DFT results

| Crystal | Space group | Case | Functional | Remark | Result | experimental value |
|---|---|---|---|---|---|---|
| tungsten iron boride WFe2B3 | Amm2 | - | r²SCAN | doubtful: it includes the strain energy of another functional's geometry | enthalpy of formation -0.24 eV atom⁻¹ | - |
| Mo2SeTe3 | P-6m2 | -3% (0001) biaxial strain | rev-vdW-DF2 | - | mean in-plane stress (negative in compression) -5.542 GPa | - |
| CrB-type SrSi | Cmcm | +2.4% (100) biaxial strain | PBE | - | unit-cell edge length a 4.742 Å; lattice parameter b 11.66 Å; c-axis length 4.144 Å; mass per unit volume 3.353 g/cm3; mean NN distance 2.902 Å; d_min(Sr–first shell) 3.270 Å | SrSi (Cmcm): a = 4.83, b = 11.33, c = 4.04 Å (diffraction, on the paper's own axes); unstrained SrSi (Cmcm): density 3.49 g/cm³ (X-ray) |
| Ta3NbC4 | Pmmm | - | PET-OMAD-S (machine-learned potential) | - | enthalpy of formation -0.68 eV atom⁻¹ | - |
| PbSiO4 | F-43m | - | PBE | doubtful | polycrystalline shear wave velocity 1.363 km/s; Debye characteristic temperature from elastic data 158.7 K | - |
| WPb2 | P6222 | - | PBEsol | - | average volume per atom 21.7 Å3/atom | - |
| Sn4GeSi7 | Pm | - | PET-OMAD-S (machine-learned potential) | - | B0 64 GPa | - |
| gallium antimonide GaSb | - | - | PET-MAD-S 1.6 (machine-learned potential) | without LO-TO splitting | highest-frequency Γ mode without LO–TO splitting 221 cm^-1 | highest zone-centre phonon 226 cm⁻¹ (by Raman scattering, on a bulk sample) |
| rubidium lithium tantalum oxide RbLiTa2O6 | Pmm2 | - | r²SCAN+rVV10 | doubtful: it includes the strain energy of another functional's geometry | enthalpy of formation -2.92 eV atom⁻¹ | - |
| tin germanide SnGe | R-3m | +2% (0001) biaxial strain | GFN1-xTB (tight binding) | - | strain energy 5.745 meV atom⁻¹; mean in-plane stress (negative in compression) 1.446 GPa | - |
| potassium sodium silver oxide KNa2AgO2 | I4mm | - | PBE | without LO-TO splitting | highest-frequency Γ mode without LO–TO splitting 501 cm^-1 | - |
| InAl2GaAs3Sb | Cm | ordered Cm structure with 54% unlike-atom pairs | r²SCAN | - | unit-cell edge length a 13.87 Å; lattice parameter b 4.169 Å; c-axis length 7.224 Å; mass per unit volume 4.721 g/cm3; mean NN distance 2.500 Å | - |
| niobium cobalt nickel silicide NbCo2NiSi2 | Pmn21 | - | SevenNet-l3i5 (machine-learned potential) | without LO-TO splitting | highest-frequency Γ mode without LO–TO splitting 433 cm^-1 | - |
| HfSSe | P-3m1 | P-3m1 order with 12% unlike pairs | PBE+D3(BJ) | - | enthalpy of formation -1.51 eV atom⁻¹ | - |
| Zr5Al2C3 | R-3m | - | PBEsol | without LO-TO splitting | highest-frequency Γ mode without LO–TO splitting 602 cm^-1 | - |
| pyrite-type HInO2 | - | - | PBE | - | average electron effective mass 0.20 m_0 | - |